With EAM (force field), we obtain for Ni3Co [P63/mmc] a volume of 11.0 A^3/atom.
With PBEsol, we obtain for Hg2SnSiP4 [Ama2] a volume of 23.1 A^3/atom.
With PBEsol, we obtain for Bi2AsSe [#166] a volume of 26.8 A^3/atom.
With PBEsol, we obtain for Sn2Pb5Se7 [#12] a volume of 27.8 A^3/atom.
With vdW-DF2, we obtain for AuCuV10 [#12] a volume of 14.4 A^3/atom.
Calculations on body-centered cubic Ag with rSCAN yield a volume of 17.4 A^3/atom. As measured, Ag (Fm-3m) has a volume of 17.06 Å³/atom (diffraction).
Calculations on Cu3Y3CdMg2 [#38] with OFR2 yield a volume of 20.5 A^3/atom.
Calculations on LaIr4Ge6 [I-42m] with r²SCAN yield a volume of 18.2 A^3/atom.
With PBEsol, we obtain for V2CdZnO7 [#5] a volume of 12.9 A^3/atom.
With TM, we obtain for Y2Si2O7 [#96] a volume of 12.2 A^3/atom. Experiment gives Y2Si2O7 (C2/m) a volume of 12.91 Å³/atom (100 K, diffraction).
Calculations on CuGaOs2LaC [#99] with PET-MAD-S 1.6 (machine-learned potential) yield a volume of 15.7 A^3/atom.
With PET-OMat-S (machine-learned potential), we obtain for La3GeN [#127] a volume of 25.4 A^3/atom.
With SevenNet-0 (machine-learned potential), we obtain for In2Ni6AuAg [#8] a volume of 14.3 A^3/atom.
Calculations on MgAgAs-type PtErSb with PBEsol+U yield a volume of 22.8 A^3/atom.
Calculations on Zr3O [#163] with MACE-MPA-0 (machine-learned potential) yield a volume of 18.2 A^3/atom. Measurements on Zr3O (R-3c) find a volume of 17.83 Å³/atom (diffraction).
Calculations on CaCsSbBr6 [#149] with PBEsol yield a volume of 41.2 A^3/atom.
With PBEsol, we obtain for Ag2Al2STe3 [P1] a volume of 27.3 A^3/atom.
Calculations on Al2MoW5 [#115] with PBEsol yield a volume of 15.1 A^3/atom.
With rVV10, we obtain for PtHgCl6 [#12] a volume of 24.9 A^3/atom.
Calculations on chalcopyrite SnMgAs2 with r²SCAN yield a volume of 27.6 A^3/atom.
Calculations on MgY2F8 [C2/m] with SevenNet-0 (machine-learned potential) yield a volume of 13.4 A^3/atom.
With PBEsol, we obtain for Hf3Zr3Al2C2 [Cm] a volume of 17.3 A^3/atom.
Calculations on Sn2PN3 [P21] with r²SCAN yield a volume of 13.5 A^3/atom.
Calculations on Sn2NiPt [#99] with r²SCAN yield a volume of 18.2 A^3/atom.